beta-V₂O₅, +1.2% equibiaxial strain in (001) by r2SCAN+D3(BJ) => lattice parameter a 6.342 Å, unit-cell parameter b 3.577 Å, cell parameter along the c axis 6.994 Å, density ρ 3.807 g/cc, ⟨d_NN⟩ 1.694 Å, shortest O–neighbor distance in the first coordination shell 1.560 Å [experiment: V2O5 (P21/m): a = 7.102, b = 3.567, c = 6.274 Å (powder X-ray diffraction, on the paper's own axes); unstrained V2O5 (Pmmn): density 3.357 g/cm³]
GaScCO [R3̄m, No. 166] by DFT-HSE06 => lattice parameter a 3.286 Å, cell parameter along the c axis 30.59 Å, density ρ 4.972 g/cc, ⟨d_NN⟩ 2.048 Å
TaLi₃O₄ [C2/m, No. 12] by DFT-r2SCAN => lattice parameter a 9.821 Å, unit-cell parameter b 3.041 Å, cell parameter along the c axis 5.113 Å, density ρ 5.921 g/cc, ⟨d_NN⟩ 1.985 Å, β (conventional cell) 102.5 °
Zn₃CdS₄ [Amm2, No. 38], +1.6% equibiaxial strain in (001) by DFT-r2SCAN => lattice parameter a 3.946 Å, unit-cell parameter b 7.928 Å, cell parameter along the c axis 10.83 Å, density ρ 4.281 g/cc, ⟨d_NN⟩ 2.368 Å, shortest Cd–neighbor distance in the first coordination shell 2.492 Å
Hg2Zn2STe3 [Pm], at 2 GPa by DFT-r2SCAN => lattice parameter a 7.403 Å, unit-cell parameter b 4.283 Å, cell parameter along the c axis 7.556 Å, density ρ 6.934 g/cc, ⟨d_NN⟩ 2.554 Å, shortest S–neighbor distance in the first coordination shell 2.386 Å
W₂TaHfSi₂ [Fmm2, No. 42] by DFT-r2SCAN => lattice parameter a 5.057 Å, unit-cell parameter b 8.725 Å, cell parameter along the c axis 8.492 Å, density ρ 13.89 g/cc, ⟨d_NN⟩ 2.580 Å
Zn₄Cd₃Se₇ [R3m, No. 160], -1% equibiaxial strain in (0001) by DFT-HSE06 => lattice parameter a 4.114 Å, cell parameter along the c axis 72.36 Å, density ρ 5.409 g/cc, ⟨d_NN⟩ 2.509 Å, shortest Cd–neighbor distance in the first coordination shell 2.603 Å, largest Cd–ligand distance in the first coordination shell 2.645 Å
chalcopyrite GaCuSe₂ [I4̄2d, No. 122] by DFT-r2SCAN => lattice parameter a 5.608 Å, cell parameter along the c axis 11.10 Å, density ρ 5.542 g/cc, ⟨d_NN⟩ 2.414 Å [experiment: a = 5.612 Å (chalcopyrite), density 5.56 g/cm³ (chalcopyrite)]
CuPS₄ [P1̄, No. 2] by r2SCAN+D3(BJ) => lattice parameter a 5.536 Å, unit-cell parameter b 7.510 Å, cell parameter along the c axis 7.541 Å, density ρ 2.575 g/cc, ⟨d_NN⟩ 2.066 Å, mean nearest-neighbour (NN) distance of phosphorus for a coordination number of 4 2.038 Å
Sn₂GeSiO₈ [C2/m, No. 12] by DFT-r2SCAN => lattice parameter a 9.055 Å, unit-cell parameter b 6.003 Å, cell parameter along the c axis 4.544 Å, density ρ 6.269 g/cc, ⟨d_NN⟩ 1.858 Å, β (conventional cell) 91.17 °
Ga₄PAs₃ [P4̄3m, No. 215] by DFT-r2SCAN => lattice parameter a 5.610 Å, density ρ 5.028 g/cc, ⟨d_NN⟩ 2.408 Å
LaAuGa2Al4 [P4/mmm] by DFT-r2SCAN => lattice parameter a 4.364 Å, cell parameter along the c axis 8.144 Å, density ρ 6.246 g/cc, ⟨d_NN⟩ 2.654 Å
AlGaIn₂P₄ [Cm, No. 8] by DFT-r2SCAN => lattice parameter a 13.37 Å, unit-cell parameter b 4.018 Å, cell parameter along the c axis 6.957 Å, density ρ 4.062 g/cc, ⟨d_NN⟩ 2.411 Å, β (conventional cell) 100.0 °
KNa2Sb [Fm-3m] by DFT-PBEsol => lattice parameter a 7.686 Å, density ρ 3.026 g/cc, ⟨d_NN⟩ 3.328 Å [experiment: a = 7.727 Å (X-ray diffraction)]
Cs2KMoBrF5 [I4mm], -3% biaxial strain in the (001) plane by DFT-HSE06 => lattice parameter a 6.503 Å, cell parameter along the c axis 11.72 Å, density ρ 3.859 g/cc, ⟨d_NN⟩ 2.361 Å, shortest Cs–neighbor distance in the first coordination shell 2.984 Å, largest Cs–ligand distance in the first coordination shell 2.984 Å
PbZr₂HfO₈ [I4̄2m, No. 121], pressurized to 5 GPa by DFT-r2SCAN => lattice parameter a 5.102 Å, cell parameter along the c axis 10.49 Å, density ρ 8.468 g/cc, ⟨d_NN⟩ 2.074 Å, shortest O–neighbor distance in the first coordination shell 2.070 Å, largest O–ligand distance in the first coordination shell 2.103 Å
MoSi2-type AlAu₂, -0.5% equibiaxial strain in (001) by DFT-r2SCAN => lattice parameter a 3.328 Å, cell parameter along the c axis 8.844 Å, density ρ 14.28 g/cc, ⟨d_NN⟩ 2.726 Å, shortest Al–neighbor distance in the first coordination shell 2.726 Å, largest Al–ligand distance in the first coordination shell 3.328 Å
YGe3 [Cmcm] by DFT-r2SCAN => lattice parameter a 4.022 Å, unit-cell parameter b 21.11 Å, cell parameter along the c axis 3.896 Å, density ρ 6.160 g/cc, ⟨d_NN⟩ 2.606 Å, shortest Y–neighbor distance in the first coordination shell 2.966 Å
TiAs₂S₆ [R3, No. 146], +0.75% equibiaxial strain in (0001) by HSE06+D3 => lattice parameter a 6.236 Å, cell parameter along the c axis 19.88 Å, density ρ 2.903 g/cc, ⟨d_NN⟩ 2.196 Å, shortest As–neighbor distance in the first coordination shell 2.165 Å, largest As–ligand distance in the first coordination shell 2.346 Å
geikielite (TiMgO₃) [R3̄, No. 148] by DFT-HSE06 => lattice parameter a 5.043 Å, cell parameter along the c axis 13.87 Å, density ρ 3.920 g/cc, ⟨d_NN⟩ 1.896 Å, mean nearest-neighbour (NN) distance of titanium for a coordination number of 6 1.973 Å [experiment: a = 5.054, c = 13.898 Å (geikielite, ilmenite type, 299 K, X-ray diffraction), density 3.85 g/cm³]
ZnAg₂SiO₄ [Pc, No. 7], uniaxial strain ∥ [001]: +0.5% by DFT-HSE06 => lattice parameter a 5.470 Å, unit-cell parameter b 5.527 Å, cell parameter along the c axis 8.857 Å, density ρ 5.867 g/cc, ⟨d_NN⟩ 1.856 Å, shortest O–neighbor distance in the first coordination shell 1.633 Å [experiment: ZnAg2SiO4 (Pc): a = 5.42 Å (powder X-ray diffraction, on the paper's own axes)]
fluorite CaF₂, CaF2-type starting structure by DFT-r2SCAN => lattice parameter a 5.451 Å, density ρ 3.201 g/cc, ⟨d_NN⟩ 2.360 Å, shortest interatomic distance involving Ca 2.360 Å [experiment: a = 5.464 Å (298 K), density 3.18 g/cm³ (cubic, 293 K)]
BiAgSrBa [F4̄3m, No. 216], pressurized to 2 GPa by DFT-r2SCAN => lattice parameter a 8.082 Å, density ρ 6.817 g/cc, ⟨d_NN⟩ 3.500 Å, shortest Ba–neighbor distance in the first coordination shell 3.500 Å, largest Ba–ligand distance in the first coordination shell 3.500 Å, dilatation ΔV/V -5.444 %
ZnBa₂O₂Cl₂ [C2/m, No. 12] by DFT-HSE06 => lattice parameter a 11.66 Å, unit-cell parameter b 4.170 Å, cell parameter along the c axis 7.894 Å, density ρ 4.461 g/cc, ⟨d_NN⟩ 2.420 Å, β (conventional cell) 120.8 °
Y6BiO12 [R-3] by DFT-r2SCAN => lattice parameter a 9.911 Å, cell parameter along the c axis 9.341 Å, density ρ 5.858 g/cc, ⟨d_NN⟩ 2.176 Å, shortest Bi–neighbor distance in the first coordination shell 2.105 Å, largest Bi–ligand distance in the first coordination shell 2.105 Å
Cd₃S₂Se [Imm2, No. 44] by DFT-r2SCAN => lattice parameter a 4.215 Å, unit-cell parameter b 12.65 Å, cell parameter along the c axis 5.959 Å, density ρ 5.019 g/cc, ⟨d_NN⟩ 2.562 Å
Ag₂BaP₄ [Fddd, No. 70] by DFT-PBEsol => lattice parameter a 6.729 Å, unit-cell parameter b 8.280 Å, cell parameter along the c axis 21.81 Å, density ρ 5.215 g/cc, ⟨d_NN⟩ 2.424 Å
SnC₂N₂S₂ [P1̄, No. 2] by r2SCAN+rVV10 (remark: doubtful: two programs disagree under rVV10) => lattice parameter a 4.823 Å [experiment: a = 4.924 Å (single crystal, single-crystal X-ray diffraction, on the paper's own axes)]
WYN₃ [Ama2, No. 40] by DFT-r2SCAN => lattice parameter a 3.746 Å, unit-cell parameter b 14.56 Å, cell parameter along the c axis 5.427 Å, density ρ 7.066 g/cc, ⟨d_NN⟩ 1.947 Å
HgZn4Te5 [R3m] by DFT-HSE06 => lattice parameter a 4.402 Å, cell parameter along the c axis 54.04 Å, density ρ 6.042 g/cc, ⟨d_NN⟩ 2.676 Å, shortest Te–neighbor distance in the first coordination shell 2.655 Å, largest Te–ligand distance in the first coordination shell 2.807 Å
InSiTe₃ [P3̄1m, No. 162] by HSE06+D3 => lattice parameter a 7.050 Å, cell parameter along the c axis 7.302 Å, density ρ 5.555 g/cc, ⟨d_NN⟩ 2.561 Å, shortest Te–neighbor distance in the first coordination shell 2.501 Å, largest Te–ligand distance in the first coordination shell 2.501 Å
RhAgCs₂Cl₆ [P3̄m1, No. 164] by DFT-r2SCAN => lattice parameter a 7.216 Å, cell parameter along the c axis 6.550 Å, density ρ 3.875 g/cc, ⟨d_NN⟩ 2.658 Å, shortest Cs–neighbor distance in the first coordination shell 3.614 Å, largest Cs–ligand distance in the first coordination shell 3.630 Å